First-principles data

Task: estimate the HSE06 hybrid DFT result for NaZnSb [P4/nmm].
Answer: computed band gap 0.07 eV

Task: estimate the r2SCAN meta-GGA result for Pd3Lu7 [P63mc, no. 186] (no spin).
Answer: computed band gap 0.00 eV

Task: estimate the HSE06 hybrid DFT result for 2H-NbLiSe2 [P63/mmc, no. 194].
Answer: computed band gap 1.11 eV

Task: estimate the DD-r2SCANH with spin-orbit coupling result for AuK2Sb [Cmcm, no. 63].
Answer: computed band gap 1.72 eV

Q: What does HSE06 hybrid DFT give for TiSiSe4 [C2/m, no. 12]?
A: The computed band gap is 1.17 eV.

Q: What does GW (G0W0 from r2SCAN) give for Na3O3N [Amm2, no. 38]?
A: The computed band gap is 2.93 eV.

Task: estimate the HSE06 hybrid DFT result for SnAlTe [R-3m, no. 166].
Answer: computed band gap 0.39 eV

Q: What does DD-r2SCANH with spin-orbit coupling give for HgBa2TeO6 [I4/m, no. 87]?
A: The computed band gap is 2.36 eV.

Q: What does r2SCAN+rVV10 give for BiYbLi [Pnma, no. 62]?
A: The computed band gap is 0.00 eV.

Task: estimate the HSE06 hybrid DFT result for delafossite copper gallium oxide [R-3m, no. 166].
Answer: computed band gap 2.43 eV
Experiment gives it a band gap of 2.55 eV (powder, optical absorption).

Task: estimate the r2SCAN meta-GGA result for AcRuSi [P4/nmm].
Answer: computed band gap 0.00 eV

Task: estimate the HSE06 hybrid DFT result for KGaH4 [I41/amd].
Answer: computed band gap 5.31 eV

Q: What does HSE06 hybrid DFT give for corundum-type Ta2Mg4O9?
A: The computed band gap is 5.98 eV.

Q: What does HSE06 hybrid DFT give for Li2Na2CsCl5 [Amm2, no. 38]?
A: The computed band gap is 6.29 eV.

Q: What does HSE06 hybrid DFT give for As2SO6 [C2, no. 5]?
A: The computed band gap is 5.37 eV.

Q: What does HSE06 with spin-orbit coupling give for PdGeS [Pca21, no. 29]?
A: The computed band gap is 0.46 eV.